First-principles data

Calculations on KCdCO₃F (space group P-6m2) (at 1.5 GPa) with PBEsol yield a cell volume per atom of 13.7 Å^3/atom. As measured, KCdCO3F (P-6m2) at ambient pressure has a volume of 14.44 Å³/atom (293 K, diffraction).